Computed values

Crystal, Symmetry, Case, Functional, Remark, Result, lab value
Sr₂BiAsO₂Te₃, #8, -, DFT-PBEsol, -, volume 26.0 Å³ per atom, -
YZrN₂, #123, -, AM05, -, density of states within about 0.2 eV of the Fermi level 0.226 states/eV per atom; mean Fermi velocity 8.902 10⁵ m/s; shear modulus (Hill average) 156.4 GPa; Young's modulus (Hill average) 377.5 GPa; elastic constant C11 407.9 GPa; elastic constant C12 141.7 GPa, -
Ca₂Si₃O₈, #12, "+1% biaxial strain in the (001) plane, other dimensions held", B3PW91, -, calculated band gap 6.47 eV, -
Hg₂ZnSTe₂, #119, -, vdW-DF2, without LO-TO splitting, highest zone-center phonon 225 cm⁻¹, -
BaB₂PbO₆, #148, -, SevenNet-0 (machine-learned potential), -, lowest optical phonon at the zone centre (negative if imaginary) 77.96 cm⁻¹, -
U₂Nb, #191, -, HSE03, -, calculated band gap 0.00 eV, -
SrSnO₃, #74, at 7.5 GPa, WC, -, volume 12.9 Å³ per atom, SrSnO3 (Pnma) at ambient pressure: volume 13.13 Å³/atom (diffraction)
BaAuLiGe₂, #119, -, DFT-r2SCAN, -, density of states within about 0.2 eV of the Fermi level 0.402 states/eV per atom, -